Within PET-OMAD-S (machine-learned potential), Au4AgIn (C2/m) (-0.8% uniaxial strain along [001]) (remark: without LO-TO splitting) is found to have a highest zone-center phonon of 159 cm⁻¹. BeHF (I212121) (-3% biaxial strain in the (100) plane) was studied in r2SCAN+D3(BJ) (remark: without LO-TO splitting), where its highest zone-center phonon equals 2047 cm⁻¹. Ba₂F₂Te₂Zn (P-4m2, No. 115) (strained +2.25% in shear between [001] and [100]) was studied in DFT (r2SCAN) (remark: without LO-TO splitting), where its highest zone-center phonon equals 259 cm⁻¹. MgSi2O5 (Cmcm) was studied in DFT (r2SCAN) (remark: without LO-TO splitting), where its highest zone-center phonon equals 920 cm⁻¹. LiInO2 (I-42d) was studied in r2SCAN+D3(BJ) (remark: without LO-TO splitting), where its highest zone-center phonon equals 618 cm⁻¹. Experimentally, CdS (F-43m) has a highest zone-centre phonon of 246 cm⁻¹ (film, 4.1 nm, 100 K, in situ resonant Raman). Within DFT (PBEsol), CdS (P6₃mc, No. 186) (under 1.5 GPa pressure) (remark: without LO-TO splitting) is found to have a highest zone-center phonon of 306 cm⁻¹. Within MACE-MPA-0 (machine-learned potential), FeHf₂Mo (Fm-3m, No. 225) (remark: without LO-TO splitting) is found to have a highest zone-center phonon of 198 cm⁻¹. CuP₂PdSr₂ (P-6m2, No. 187) was studied in MACE-MPA-0 (machine-learned potential) (remark: without LO-TO splitting), where its highest zone-center phonon equals 254 cm⁻¹. L12 CrPd₃ (strained +4.5% in shear between [110] and [001]) was studied in DFT (PBEsol) (remark: not the ground state; without LO-TO splitting), where its highest zone-center phonon equals 246 cm⁻¹. ScTaN2O (Ima2) was studied in SevenNet-0 (machine-learned potential) (remark: doubtful; without LO-TO splitting), where its highest zone-center phonon equals 791 cm⁻¹. Ba3PdAs4 (Immm) was studied in DFT (PBEsol) (remark: without LO-TO splitting), where its highest zone-center phonon equals 233 cm⁻¹. Co₂P₂Zr (P-3m1, No. 164) was studied in hybrid DFT (HSE06) (remark: without LO-TO splitting), where its highest zone-center phonon equals 422 cm⁻¹. Within DFT (PBEsol), ordered Mg₀.₅Zn₀.₅S₀.₅Se₀.₅ (P-4m2, No. 115) (under biaxial strain of +1% in the (001) plane) (remark: without LO-TO splitting) is found to have a highest zone-center phonon of 371 cm⁻¹. Within optB86b-vdW, SSe₂Sr₃ (P-3m1, No. 164) (remark: without LO-TO splitting) is found to have a highest zone-center phonon of 233 cm⁻¹. Within DFT (r2SCAN), SrAgTeCl (P4/nmm) (remark: without LO-TO splitting) is found to have a highest zone-center phonon of 236 cm⁻¹. Au₃Ba₂Ge (Pmm2, No. 25) was studied in PET-MAD-S 1.6 (machine-learned potential) (remark: without LO-TO splitting), where its highest zone-center phonon equals 201 cm⁻¹. Al2NP (P-4m2) was studied in hybrid DFT (HSE06) (remark: without LO-TO splitting), where its highest zone-center phonon equals 624 cm⁻¹. CsF₆Os (R-3m, No. 166) was studied in hybrid DFT (HSE06) (remark: without LO-TO splitting), where its highest zone-center phonon equals 693 cm⁻¹. Within r2SCAN+D3(BJ), Br₃ClTi (Cc, No. 9) (remark: without LO-TO splitting) is found to have a highest zone-center phonon of 426 cm⁻¹. Within PET-OMat-S (machine-learned potential), BNiW (Cmcm, No. 63) (remark: without LO-TO splitting) is found to have a highest zone-center phonon of 741 cm⁻¹. CaH₆Mg₂ (P4/mmm, No. 123) (under biaxial strain of +0.8% in the (110) plane) was studied in DFT (PBEsol) (remark: without LO-TO splitting), where its highest zone-center phonon equals 1683 cm⁻¹. Within hybrid DFT (HSE06), AuInNi₂ (P4/mmm, No. 123) (remark: without LO-TO splitting) is found to have a highest zone-center phonon of 219 cm⁻¹. Within rVV10, ordered In₀.₂₅Ga₀.₇₅Te₀.₅Se₀.₅ (R3m, No. 160) (under biaxial strain of -0.5% in the (0001) plane) (remark: without LO-TO splitting) is found to have a highest zone-center phonon of 267 cm⁻¹. Within AM05, InNY₃ (Pm-3m, No. 221) (remark: without LO-TO splitting) is found to have a highest zone-center phonon of 414 cm⁻¹. Within DFT (PBEsol), CoCu₁₀Pt (C2/m, No. 12) (under 3 GPa pressure) (remark: without LO-TO splitting) is found to have a highest zone-center phonon of 277 cm⁻¹. Within DFT (PBEsol), ordered Mg₀.₅Zn₀.₅Se (R-3m, No. 166) (remark: without LO-TO splitting) is found to have a highest zone-center phonon of 268 cm⁻¹. Within HISS, BaCu₂Sb₂ (P4/nmm, No. 129) (remark: without LO-TO splitting) is found to have a highest zone-center phonon of 170 cm⁻¹. hcp Au (P6₃/mmc, No. 194) was studied in DFT (PBEsol) (remark: without LO-TO splitting), where its highest zone-center phonon equals 150 cm⁻¹. As measured, BiNbO4 (Pnna) has a highest zone-centre phonon of 894 cm⁻¹ (powder, Raman scattering at room temperature). Within DFT (PBEsol), BiNbO4 (Cmc21) (remark: without LO-TO splitting) is found to have a highest zone-center phonon of 857 cm⁻¹. AlFe₂Zr₂ (Immm, No. 71) was studied in SevenNet-l3i5 (machine-learned potential) (remark: without LO-TO splitting), where its highest zone-center phonon equals 299 cm⁻¹. Within DFT (PBEsol), CSi₇ (Amm2, No. 38) (remark: without LO-TO splitting) is found to have a highest zone-center phonon of 627 cm⁻¹. Cu₂PdY₃ (P4/mmm, No. 123) was studied in PET-MAD-S 1.6 (machine-learned potential) (remark: without LO-TO splitting), where its highest zone-center phonon equals 164 cm⁻¹.